Zn2Ga2S5 [R3m] was studied in hybrid DFT (HSE06), where its calculated least direct gap equals 0.50 eV.

Within hybrid DFT (HSE06), MgHgSn2P4 [I-4] is found to have a calculated least direct gap of 1.36 eV and a calculated band gap with spin-orbit coupling of 1.33 eV.

ordered In0.25Ga0.75N [Cm] was studied in hybrid DFT (HSE06), where its calculated least direct gap equals 2.22 eV. Measurements on In0.25Ga0.75N (alloy, P63mc) find a band gap of 2.55 eV (film, 105 nm, 295 K, optical transmission).

Within hybrid DFT (HSE06), SrZrGe2O7 [C2] is found to have a calculated least direct gap of 5.84 eV.

Within hybrid DFT (HSE06), HfSnO4 [Cmmm] is found to have a calculated least direct gap of 4.12 eV.

Within hybrid DFT (HSE06), SrSeO4 [I41/a] is found to have a calculated least direct gap of 5.95 eV.

hexagonal YGaO3 [P63cm] was studied in hybrid DFT (HSE06), where its calculated least direct gap equals 4.73 eV and its calculated band gap with spin-orbit coupling equals 4.71 eV.

Suzuki phase Na6CdCl8 was studied in hybrid DFT (HSE06), where its calculated least direct gap equals 5.62 eV.